Calculated properties

| Compound | Space group | Case | Functional | Volume per atom [Å³ per atom] | lab value |
|---|---|---|---|---|---|
| rhombohedral Zn3CdSnSiO8 | R3m, rhombohedral | - | MACE-MPA-0 (machine-learned potential) | 11.7 | - |
| wurtzite ZnSe | P63mc, hexagonal | +1% isotropic strain within the (0001) plane | Stillinger-Weber (force field) | 23.0 | unstrained ZnSe (P63mc): volume = 22.39 Å³/atom (diffraction) |